Ga2AlAs3 in P3m1 | DFT (PBEsol) | lattice constant a: 4.024 Å | lattice constant c: 9.846 Å | density: 4.706 g/cm³ | mean distance to the nearest neighbour: 2.461 Å | shortest distance from Al to its first shell of neighbours: 2.459 Å | longest distance from Al to its first shell of neighbours: 2.462 Å
ZnCdO2 in Cm, +1% biaxial strain in the (010) plane | DFT (PBE) | lattice constant a: 12.67 Å | lattice constant b: 3.399 Å | lattice constant c: 6.104 Å | density: 5.994 g/cm³ | mean distance to the nearest neighbour: 2.056 Å | shortest distance from Zn to its first shell of neighbours: 1.979 Å
KCuH3 in I4/mcm, +2.4% uniaxial strain along [110] | DFT (PBEsol) | lattice constant a: 5.647 Å | lattice constant c: 6.987 Å | density: 3.154 g/cm³ | shortest distance from K to its first shell of neighbours: 2.656 Å | longest distance from K to its first shell of neighbours: 2.825 Å | mean transverse strain: -1.168 %
Na2CuBi in Fm-3m, at 8 GPa | DFT (PBEsol) | lattice constant a: 6.737 Å | density: 6.920 g/cm³ | mean distance to the nearest neighbour: 2.917 Å | mean distance from the Na site to its 8 nearest neighbours: 2.917 Å
Ge3Sn in P-3m1, -0.8% biaxial strain in the (0001) plane | DFT (PBEsol) | lattice constant a: 4.128 Å | lattice constant c: 13.71 Å | density: 5.524 g/cm³ | mean distance to the nearest neighbour: 2.494 Å | shortest distance from Sn to its first shell of neighbours: 2.581 Å | longest distance from Sn to its first shell of neighbours: 2.804 Å
CoMnP in P-62m, +1.5% uniaxial strain along [1-100] | DFT (PBEsol) | lattice constant a: 5.828 Å | lattice constant c: 3.372 Å | density: 7.345 g/cm³ | mean distance to the nearest neighbour: 2.248 Å | shortest distance from Co to its first shell of neighbours: 2.181 Å | longest distance from Co to its first shell of neighbours: 2.250 Å
SiO2 in Ima2 | DFT (PBEsol) | lattice constant a: 9.872 Å | lattice constant b: 8.608 Å | lattice constant c: 5.141 Å | density: 1.827 g/cm³ | mean distance to the nearest neighbour: 1.616 Å | shortest distance from Si to another atom: 1.609 Å [experiment: SiO2 (phase not stated): density 2.65 g/cm³ (crystalline)]
Li2TaNbO6 in Fm-3m, at 7.5 GPa | r2SCAN meta-GGA | lattice constant a: 7.778 Å | density: 5.417 g/cm³ | mean distance to the nearest neighbour: 2.104 Å | shortest distance from Li to its first shell of neighbours: 2.750 Å | longest distance from Li to its first shell of neighbours: 2.750 Å | change in volume: -3.306 %
TaSnPtS6 in P3m1, -2% uniaxial strain along [1-100] | rev-vdW-DF2 | lattice constant a: 3.489 Å | lattice constant c: 17.06 Å | density: 6.266 g/cm³ | mean distance to the nearest neighbour: 2.472 Å | shortest distance from Pt to its first shell of neighbours: 2.381 Å | longest distance from Pt to its first shell of neighbours: 2.393 Å
Na2Si2O5 in Ccc2, +1% biaxial strain in the (001) plane | r2SCAN meta-GGA | lattice constant a: 6.463 Å | lattice constant b: 15.72 Å | lattice constant c: 4.911 Å | density: 2.425 g/cm³ | mean distance to the nearest neighbour: 1.769 Å | shortest distance from O to its first shell of neighbours: 1.591 Å [experiment: unstrained Na2Si2O5 (phase not stated): density 2.496 g/cm³]
Ca2CoOsO6 double perovskite | PBE+U | lattice constant a: 5.407 Å | lattice constant b: 5.646 Å | lattice constant c: 9.403 Å | β of the conventional cell: 124.9 ° [experiment: a = 5.375, b = 5.568 Å (10 K, neutron powder diffraction, on the paper's own axes)]
PtAsF in P3m1, at 2 GPa | rev-vdW-DF2 | lattice constant a: 3.433 Å | lattice constant c: 4.763 Å | density: 9.869 g/cm³ | mean distance to the nearest neighbour: 2.407 Å
ZnGeAs2 in R3m | r2SCAN meta-GGA | lattice constant a: 4.021 Å | lattice constant c: 19.52 Å | density: 5.246 g/cm³ | mean distance to the nearest neighbour: 2.422 Å | shortest distance from Zn to its first shell of neighbours: 2.388 Å | longest distance from Zn to its first shell of neighbours: 2.536 Å [experiment: ZnGeAs2 (chalcopyrite, I-42d): density 5.32 g/cm³]
CoPdGe2 in P21, -2% biaxial strain in the (001) plane | DFT (PBEsol) | lattice constant a: 4.665 Å | lattice constant b: 4.631 Å | lattice constant c: 5.122 Å | density: 9.323 g/cm³ | mean distance to the nearest neighbour: 2.382 Å | shortest distance from Pd to its first shell of neighbours: 2.464 Å
Zn3As2 in Pn-3m | r2SCAN meta-GGA | lattice constant a: 5.856 Å | density: 5.722 g/cm³ | mean distance to the nearest neighbour: 2.536 Å [experiment: a = 5.81 Å (diffraction); Zn3As2 (phase not stated): density 5.53 g/cm³ (300 K)]
InGa4As5 in R3m, +1.6% uniaxial strain along [1-100] | DFT (PBE) | lattice constant a: 4.173 Å | lattice constant c: 50.52 Å | density: 5.076 g/cm³ | mean distance to the nearest neighbour: 2.504 Å | shortest distance from Ga to its first shell of neighbours: 2.481 Å | longest distance from Ga to its first shell of neighbours: 2.538 Å
NaLiPd6 in C2/m, +1% biaxial strain in the (001) plane | r2SCAN meta-GGA | lattice constant a: 8.955 Å | lattice constant b: 3.923 Å | lattice constant c: 7.666 Å | density: 9.163 g/cm³ | mean distance to the nearest neighbour: 2.703 Å | shortest distance from Li to its first shell of neighbours: 2.671 Å
Li4OI2, two-dimensional crystal | DFT (PBEsol) | lattice constant a: 4.014 Å | mean distance to the nearest neighbour: 2.190 Å | height between the outermost atoms: 4.744 Å | shortest distance from Li to its first shell of neighbours: 1.849 Å | longest distance from Li to its first shell of neighbours: 2.007 Å
Ru4Ge3Si in R3, -0.75% biaxial strain in the (0001) plane | r2SCAN meta-GGA | lattice constant a: 6.797 Å | lattice constant c: 8.314 Å | density: 9.737 g/cm³ | mean distance to the nearest neighbour: 2.427 Å | shortest distance from Ge to its first shell of neighbours: 2.434 Å | longest distance from Ge to its first shell of neighbours: 3.002 Å
TiSi2C2Sn in P3m1, at 4 GPa | DFT (PBEsol) | lattice constant a: 3.063 Å | lattice constant c: 10.16 Å | density: 4.963 g/cm³ | mean distance to the nearest neighbour: 2.048 Å | shortest distance from C to its first shell of neighbours: 1.862 Å | longest distance from C to its first shell of neighbours: 1.890 Å
AuGaSeTe in R3m | DFT (PBEsol) | lattice constant a: 4.297 Å | lattice constant c: 20.36 Å | density: 7.242 g/cm³ | mean distance to the nearest neighbour: 2.500 Å
tetragonal BaO2, -1.5% uniaxial strain along [110] | DFT (PBEsol) | lattice constant a: 3.785 Å | lattice constant c: 6.838 Å | density: 5.743 g/cm³ | mean distance to the nearest neighbour: 1.881 Å | shortest distance from Ba to its first shell of neighbours: 2.678 Å | longest distance from Ba to its first shell of neighbours: 2.802 Å [experiment: unstrained BaO2 (C11, I4/mmm): a = 3.79 Å; unstrained BaO2 (tetragonal, I4/mmm): density 5.43 g/cm³]
LaMnAsO in P4/nmm, at 4 GPa | DFT (PBEsol) | lattice constant a: 3.982 Å | lattice constant c: 8.612 Å | density: 6.925 g/cm³ | mean distance to the nearest neighbour: 2.382 Å [experiment: LaMnAsO (ZrCuSiAs type tetragonal, P4/nmm) at ambient pressure: a = 4.111, c = 9.026 Å (20 K, powder x-ray diffraction)]
InGa2AlAs4 in Pm | DFT (PBE) | lattice constant a: 7.169 Å | lattice constant b: 4.140 Å | lattice constant c: 7.174 Å | density: 4.803 g/cm³ | mean distance to the nearest neighbour: 2.507 Å | β of the conventional cell: 109.4 °